DFT results

Experimentally, Si2Ti (Fddd) at ambient pressure has a volume of 14.14 Å³/atom (diffraction).
Q: What does PET-MAD-S 1.6 (machine-learned potential) give for C54-Si$_{2}$Ti (under an applied pressure of 3 GPa)?
A: The volume is 13.6 Å³/atom.

Q: What does PW91 give for N$_{3}$Nb$_{2}$V (P-3m1, #164) (under an applied pressure of 6 GPa)?
A: The density of states within about 0.2 eV of the Fermi level is 0.591 states/eV per atom.

Q: What does LDA give for Li2PdO2 (Immm) (+3% biaxial strain in the (100) plane)?
A: The mean electronic relative permittivity is 5.313.

Q: What does PBEsol give for an ultrathin sheet of SSeZr (+2% in-plane biaxial strain) (remark: doubtful)?
A: The electron affinity is 5.17 eV.

Task: estimate the PET-OMAD-S (machine-learned potential) result for GaInPSb (Pmm2, #25).
Answer: shear modulus (Hill average) 25.43 GPa, Young's modulus (Hill average) 66.20 GPa, Poisson's ratio (Hill average) 0.302, Vickers hardness (empirical estimate) 3.840 GPa, longitudinal speed of sound in a polycrystal 4.140 km/s and transverse speed of sound in a polycrystal 2.206 km/s

Task: estimate the HSEsol result for AgCuCl2 (P3m1).
Answer: calculated band gap 1.94 eV

Task: estimate the PBE+D3(BJ) result for BiSb$_{3}$SeTe$_{5}$ (R3m, #160) (biaxial ε$_{∥}$ = +2%, (0001) plane).
Answer: strain normal to the (0001) plane -2.138 %

Task: estimate the revPBE result for CrMoNb (P3m1, #156).
Answer: calculated band gap 0.00 eV